orthorhombic calcium iridate (CaIrO3) in Cmcm, P = 8 GPa
functional: PBE
unit-cell edge length a: 3.177 angstrom
b: 9.653 angstrom
lattice constant c: 7.271 angstrom
density ρ: 8.349 g cm⁻³
avg. NN distance r_NN: 2.068 angstrom
distance from oxygen to the closest atom in its first coordination shell: 1.971 angstrom
lab value: CaIrO3 (Cmcm): a = 3.147, b = 9.866, c = 7.302 Å (diffraction, on the paper's own axes)

monoclinic SrBiO3
functional: r²SCAN
unit-cell edge length a: 5.958 angstrom
b: 6.140 angstrom
lattice constant c: 10.38 angstrom
density ρ: 7.355 g cm⁻³
avg. NN distance r_NN: 2.226 angstrom
lattice angle β of the conventional cell: 124.9 °
lab value: a = 5.948 Å (diffraction refinement in P21/n, on the paper's own axes)

Hf3ZrO8 in P-42m
functional: r²SCAN
unit-cell edge length a: 5.067 angstrom
lattice constant c: 5.209 angstrom
density ρ: 9.370 g cm⁻³
avg. NN distance r_NN: 2.059 angstrom

TiNbO4 in P-4m2
functional: PBEsol
unit-cell edge length a: 3.448 angstrom
lattice constant c: 5.075 angstrom
density ρ: 5.636 g cm⁻³
avg. NN distance r_NN: 1.959 angstrom
distance from titanium to the closest atom in its first coordination shell: 1.960 angstrom
longest Ti bond length in the first coordination shell: 1.960 angstrom